At the PBEsol level, NbSiC₂ in P3m1, no. 156 shows an average DOS within approximately ±0.4 eV of the Fermi level of 0.411 states/eV per atom.
At the SevenNet-0+D3(BJ) (machine-learned potential) level, Ru2SnSeS2 in Pc (remark: without LO-TO splitting) shows a top zone-centre optical mode of 374 cm-1.
According to vdW-DF-cx, Ge₂Sc₂Te₅ in P3m1, no. 156 has a volume of 28.4 Å³/atom.
According to r²SCAN, ordered Sn₀.₇₅Si₀.₂₅O₂ in Immm, no. 71 has a directionally averaged hole effective mass (harmonic mean) of 1.410 m_e.
At the vdW-DF-cx level, Sb₂Te₃ (antimony tritelluride) in R-3m, no. 166 shows a compression modulus of 47 GPa. As measured, it has a bulk modulus of 36.1 GPa (alpha, rhombohedral, powder, equation of state from earlier experiments).
At the LDA level, trigonal elemental selenium (-1% uniaxial strain along [11-20]) (remark: doubtful: it relaxed to a cell whose proportions differ from the given one's by over 8%) shows an electron band mass of 0.05 m_e.
According to GW (G0W0 from LDA), tetragonal calcium dichloride has a calculated band gap E_g of 8.14 eV. Measurements on CaCl2 (Pnnm) find a band gap of 10.5 eV (single crystal, XPS and quantum yield).
According to r²SCAN, SnSi₂CGe₂ in P3m1, no. 156 (+1% biaxial strain in the (0001) plane) has an a of 3.838 Å, a unit-cell edge length c of 9.308 Å, a volumetric mass density of 4.645 g/cc, a mean nearest-neighbor separation of 2.202 Å, a shortest Ge–neighbor distance in the first coordination shell of 2.365 Å and a distance from germanium to the furthest atom in its first coordination sphere of 2.646 Å.